Calculated properties

Calculations on δ-MoC with r²SCAN yield an average volume per atom of 10.4 Å3/atom. With r²SCAN, we obtain for tetragonal MoLi2O4 (I-42d) a phonon frequency ω of the strongest Raman-active mode with ω > 50 cm⁻¹ of 915 1/cm, an absolute Raman efficiency of the dominant line at wavenumbers greater than 50 cm⁻¹ of 147.3 10⁻⁹ per cm and steradian, a combined scattering efficiency of all Raman peaks above 50 cm⁻¹ (longitudinal optical phonons omitted) of 395.7 10⁻⁹ per cm and steradian, an integrated intensity of the dominant Raman line normalised to the sum over all lines above 50 cm⁻¹ (LO lines excluded) of 37 % and a maximum phonon frequency ω_max at the Gamma point (no NAC) of 915 1/cm. With r²SCAN, we obtain for RbLiAu4 (Cmmm) a net magnetization of 0.00 Bohr magnetons per atom. Calculations on tetragonal GaAu2CaAs (I4mm) with r²SCAN yield a ΔE_f of -0.58 eV/atom. With PBEsol+DMFT at 600 K, we obtain for trigonal TiCl2 (P-3m1) (double counting: following, kelvin: 600) a share of the density of states projected onto magnetic ions at the poorer edge of that gap of 92 %. With r2SCAN+rVV10, we obtain for Si2CNF (P3m1) an average volume per atom of 11.0 Å3/atom. Calculations on cubic LuTlCs2F6 (Fm-3m) with HSE yield a calculated band gap E_g of 6.01 eV. Calculations on MnWI5 (C2221) with r2SCAN+U+rVV10 yield a net magnetization of 1.14 Bohr magnetons per atom. With r2SCAN+U, we obtain for MnSiO3 (C2/c) a maximum atomic magnetic moment μ_max of 4.24 Bohr magnetons, a μ_0M of 0.00 T and an E(lowest non-FM order) − E(FM) of -13 meV per magnetic atom. Calculations on YCrV2O6 (C2/c) with GGA-PBE yield an average volume per atom of 11.2 Å3/atom. Calculations on Ruddlesden-Popper Zr2Ba3S7 (I4/mmm) with GGA-PBE yield a ΔE_f of -1.90 eV/atom. With r²SCAN, we obtain for tetragonal Al2Co3FeTa2 (P-4m2) a density ρ of 10.44 g/cm3, an energy relative to competing phases of 27 meV atom⁻¹, a cohesive energy of the solid of 5.66 eV/atom and a density of states at the Fermi level of 0.36 per eV per atom. Calculations on orthorhombic Al5La4Si3H4 (Pmm2) with GGA-PBE yield a density ρ of 4.57 g/cm3, an energy relative to competing phases of 29 meV atom⁻¹, a cohesive energy of the solid of 4.06 eV/atom and a density of states at the Fermi level of 0.47 per eV per atom. Calculations on trigonal Ac2SrSeF6 (P-3m1) with r2SCANh yield a net magnetization of 0.00 Bohr magnetons per atom. Calculations on ZrTe (P-6m2) with r2SCAN+rVV10 yield an average volume per atom of 24.0 Å3/atom. Experiment gives it a volume of 23.68 Å³/atom (diffraction). Calculations on the (0001) surface plane of rhombohedral NdLiS2 (R-3m) (same orientation, cut at a different position) with r²SCAN (remark: may be polar) yield a surface formation energy of 1.13 J m-2. Calculations on orthorhombic BaRbI3 (Pnma) with HSE yield a calculated band gap E_g of 4.58 eV. Calculations on Ho2NiPt7 (Pm) with r²SCAN yield a density ρ of 17.41 g/cm3, an energy relative to competing phases of 235 meV atom⁻¹ and a density of states at the Fermi level of 0.57 per eV per atom. Calculations on monoclinic SrEuS2O6 (Pm) with r2SCAN+U, with Eu²⁺ and U = 5 eV yield a position of the lowest unoccupied 4f level (r2SCAN+U) of 12.4 eV and a position of the highest occupied 4f level (r2SCAN+U) of 1.6 eV. With r²SCAN, we obtain for triclinic ZnLiHB2O5 (P1) an average volume per atom of 9.8 Å3/atom. Calculations on monoclinic TlCsO (C2/m) with r²SCAN yield a ΔE_f of -1.08 eV/atom. Calculations on orthorhombic BiPbSe2F (Pnma) with r2SCAN+rVV10 yield an average volume per atom of 26.2 Å3/atom. With r2SCAN+rVV10, we obtain for monoclinic TlSbSe2 (Pm) a net magnetization of 0.00 Bohr magnetons per atom. With r2SCAN+rVV10, we obtain for monoclinic CrBe2Cl6 (C2/m) a density ρ of 2.34 g/cm3 and a cohesive energy of the solid of 3.75 eV/atom. Calculations on tetragonal SrCsBr3 (I4/mcm) with r2SCAN+rVV10 yield a ΔE_f of -2.28 eV/atom. Calculations on tetragonal TcTiO4 (I41md) with r²SCAN yield a maximum atomic magnetic moment μ_max of 1.58 Bohr magnetons and a μ_0M of 0.00 T. Calculations on tetragonal VMnK2O4 (I-4) with r²SCAN yield a calculated lowest direct bandgap of 0.77 eV. With r2SCAN+rVV10, we obtain for monoclinic SnMgNa2Se4 (P2/c) a net magnetization of 0.00 Bohr magnetons per atom. Calculations on cubic PaKCl6 (F-43m) with HSE yield a calculated band gap E_g of 4.23 eV. With r²SCAN, we obtain for orthorhombic ScCrO4H2 (Fdd2) a maximum altermagnetic splitting ΔE_max of 0.17 eV, a mean altermagnetic spin-splitting energy ⟨ΔE⟩ of 0.043 eV and a stabilization energy of the best altermagnetic state over the best non-altermagnetic state of 1.5 meV per magnetic atom. With r²SCAN, we obtain for hexagonal CuGdSi (P63/mmc) a density ρ of 7.21 g/cm3, a cohesive energy of the solid of 4.88 eV/atom and a density of states at the Fermi level of 0.46 per eV per atom. With r²SCAN, we obtain for rhombohedral Be2Li3B (R-3m) (without spin polarization) an incompressibility of 30 GPa.